Ga2Ni3Zr [#194] | DFT (r2SCAN) | atomic volume: 13.6 A^3/atom
Pu2Na2O7 [#11] | r2SCAN+U | atomic volume: 14.2 A^3/atom
L21 AlCrFe2 | DFT (r2SCAN) | atomic volume: 12.1 A^3/atom
C10H9IO2S [#2] | r2SCAN+rVV10 | atomic volume: 11.1 A^3/atom; vs experiment: volume = 11.92 Å³/atom (298 K, diffraction)